First-principles data

Task: estimate the r2SCAN+rVV10 result for the (100) surface of rammelsbergite (NiAs2) (Pnnm) (11.8 Å film).
Answer: N(E) within ~0.2 eV of EF 0.301 states/eV per atom

Q: What does r2SCAN give for TiTaNb2C3 (R3m)?
A: The N(E) within ~0.2 eV of EF is 0.467 states/eV per atom.

Task: estimate the r2SCAN result for a HfTiMnRh(110) slab (P4mm) (slab thickness = 10.9 Å) (remark: doubtful).
Answer: N(E) within ~0.2 eV of EF 0.514 states/eV per atom, spin polarisation of the electronic states near the Fermi level -28.78 % and max. atomic spin moment ms 3.566 Bohr magnetons

Task: estimate the PBEsol result for IrGa2 (P-62m).
Answer: average volume per atom 14.7 A^3/atom
When IrGa2 (Cmcm) is measured, the volume is 15.32 Å³/atom (diffraction).

Task: estimate the MACE-MPA-0 (machine-learned potential) result for Ni6ZnGe (P4/mmm).
Answer: average volume per atom 11.4 A^3/atom

Q: What does optB88-vdW give for a Hg2ZnS3(010) slab (Cmc21) (slab thickness = 7.0 Å)?
A: The electron affinity (EA) is 4.76 eV.

Q: What does rev-vdW-DF2 give for a Zr4Ag(001) slab (I4/mmm) (slab thickness = 10.6 Å)?
A: The work function φ is 4.26 eV.

Task: estimate the r2SCAN+rVV10 result for a HfTaSi(001) slab (I4/mmm) (slab thickness = 21.7 Å).
Answer: calculated band gap Eg 0.00 eV